La2YRhO6 in P21/m was studied in r²SCAN, where its computed Eg^dir equals 1.27 eV.
Sc4InN5 in R-3m was studied in r²SCAN, where its density ρ equals 5.21 g/cm3, its E_compound − E_competing phases equals 53 meV/atom and its cohesive energy equals 5.96 eV/atom.
When CuFe2O4 (phase not stated) is measured, the formation enthalpy is -230.69 kcal/mol (single crystal, 298 K). tetragonal copper(II) ferrite was studied in r2SCAN+U, where its E_form equals -1.4 eV/atom.
When Zn2SiO4 (willemite, R-3) is measured, the band gap is 5.4 eV. Within HSE, zinc silicate (Zn2SiO4) in I-42d is found to have a computed band-gap energy of 4.7 eV.
AuCrO2 in R-3m was studied in r2SCAN+U+rVV10, where its E_form equals -1.6 eV/atom.
Within r²SCAN, Gd2HfO5 in Cmcm is found to have a compression modulus of 148 GPa.
Within r²SCAN, Ba3IrO5 in C2/m is found to have a computed band-gap energy of 0.3 eV.
Ag11Mg11Fe3AlO3F39 in P1 was studied in r²SCAN, where its E_compound − E_competing phases equals 36 meV/atom and its cohesive energy equals 4.35 eV/atom.
The (110) surface of Li2LaV2O6 in P4/mmm was studied in r²SCAN, where its surface energy σ equals 1.1 J m-2.
Cu2NiWO5 in P-1 was studied in r2SCAN+U, where its total magnetic moment per atom equals 0.0 μB/atom.
Within r2SCAN+rVV10, CuTaWO7 in P-1 (remark: the magnetic order is undecided) is found to have a maximum local magnetic moment of 0.72 Bohr magnetons, a saturation magnetization of 0.00 T and a FM stabilisation energy against the most favourable competing order of -1 meV per magnetic atom.
Li15PdTe8 in F-43m (double counting: fixed, bands: r2scan, kelvin: 600) was studied in r2SCAN+DMFT at 600 K with a fixed double counting, where its relative DMFT spectral weight of the magnetic ions at the poorer gap edge (taken as 0 for no gap or a gap set by a wide band) equals 0.00 %.
NiSn2Te3 in Cm was studied in r2SCAN+rVV10, where its V/N equals 28 Å³/atom.
KSbTe2 in R-3m was studied in r2SCAN+rVV10, where its shear modulus equals 18 GPa and its Young's modulus equals 46 GPa.
Within r2SCAN+rVV10, Fe3CoRh2 in P-3m1 is found to have a V/N of 13 Å³/atom.
PbSi6 in P21/m was studied in r²SCAN, where its V/N equals 22 Å³/atom.
Within r²SCAN, Y2Ge in Cmcm is found to have a V/N of 26 Å³/atom.
In experiments on HoVO3 (Pnma), the volume is 11.35 Å³/atom (diffraction). HoVO3 in Pnma was studied in r2SCAN+U, where its V/N equals 11 Å³/atom.
Within r2SCAN+U, Mn4SiO10 in P4_2/mnm is found to have a maximum local magnetic moment of 2.52 Bohr magnetons, a saturation magnetization of 0.00 T and a FM stabilisation energy against the most favourable competing order of -31.1 meV per magnetic atom.
Within r²SCAN, Fe3Ga4Ge3 in Im-3m is found to have a total magnetic moment per atom of 0.0 μB/atom.
TcCCl7 in P-1 was studied in r2SCAN+rVV10, where its E_form equals -0.7 eV/atom.
Within HSE06 fit to orders, Fe3O2F5 in P21/c (transition: Néel) is found to have a molecular-field Néel point (HSE06 fit to ordered spin states) of 654 K, a θCW (HSE06, fit to magnetic configurations) of -762 K, a magnon bandwidth from HSE06 energy mapping of 81 meV and a magnon velocity from HSE06 energy mapping of 12.5 km s⁻¹.
TaGe9 in Cmmm was studied in r²SCAN, where its V/N equals 22 Å³/atom.
Within r²SCAN, MgFeAlTe4 in P3m1 is found to have an energy gain of noncollinear order over the lowest collinear state of 19.9 meV per magnetic atom, a frozen-geometry noncollinear (NCL) energy gain of 24.9 meV per magnetic atom, an E(lowest coplanar or collinear) − E(noncoplanar) of 0.0 meV per magnetic atom, a stabilization energy of the most stable spin configuration found, collinear or not, relative to the trial's own configuration of 19.9 meV per magnetic atom, an angle between the nearest non-collinear spins of 120 ° and a net magnetization per magnetic atom after relaxation of the spin directions of 0.00 Bohr magnetons.